Simulation summary

DFT (PBE) run on TiSiC2 [No. 156], under uniaxial strain of -1% in the [0001] direction finished: calculated smallest direct gap = 1.387 eV
r2SCAN meta-GGA run on ZrTiS4 [P-4m2], at 8 GPa finished: mean atomic volume = 18.2 Å³ per atom
rev-vdW-DF2 run on TaSi2C3 [P3m1] finished: density of states within about 0.2 eV of the Fermi energy = 0.330 states/eV per atom
LAK run on Cs2SeBr3I3 [No. 160] (remark: doubtful: it includes the strain energy of another functional's geometry) finished: formation energy = -1.09 eV per atom
DFT (PBEsol) run on mercury sulfide [No. 186], (10-10) in-plane biaxial strain of -0.5% finished: mean atomic volume = 25.4 Å³ per atom [experimental value: unstrained HgS (F-43m): volume = 25.05 Å³/atom (diffraction)]
rSCAN run on ZrTi3O8 [Pm] finished: calculated smallest direct gap = 3.625 eV
PET-OMat-S (machine-learned potential) run on AgFeMnO4 (silver iron manganese oxide) [No. 74] (remark: not the ground state) finished: bulk modulus K = 133 GPa
DFT-LDA run on B1 lead telluride, (001) in-plane biaxial strain of +0.5% finished: strain energy E_s = 0.685 meV atom⁻¹, mean in-plane stress σ_∥ (positive = tensile) = 0.682 GPa
DFT (PBEsol) run on Sc4GeO8 [No. 12] finished: electron effective mass m* = 0.82 m_0
DFT (PBE) run on TaNbO5 (tantalum niobium oxide) [No. 107] finished: electron effective mass m* = 0.40 m_0
r2SCAN meta-GGA run on YSc4GaN6 [C2] (remark: doubtful) finished: electron effective mass m* = 0.32 m_0
DFT-LDA run on RuNiGe2 (ruthenium nickel germanide) [No. 26] (remark: doubtful) finished: density of states within about 0.2 eV of the Fermi energy = 0.203 states/eV per atom